Computed values

## L10-ordered FePt, ε_biax = +1.6% in the (001) plane
r²SCAN+rVV10 results
remark: not the ground state
magnetic moment per atom: 0.00 μ_B/atom
experimental value: unstrained FePt (P4/mmm): net moment 1.7 μB/atom

## NiCoFeMn (No. 25), lattice fixed to that of MnFePtNi
DFT (PBEsol) results
magnetic moment per atom: 0.15 μ_B/atom
experimental value: unstrained NiCoFeMn (fcc, Fm-3m): saturation moment per atom 0.19 μB (as-cast, not at 0 K)

## Ti₂WO₆ (No. 162)
DFT (r2SCAN) results
magnetic moment per atom: 0.22 μ_B/atom

## CoRu₃NbTi₃ (No. 99)
DFT (r2SCAN) results
magnetic moment per atom: 0.23 μ_B/atom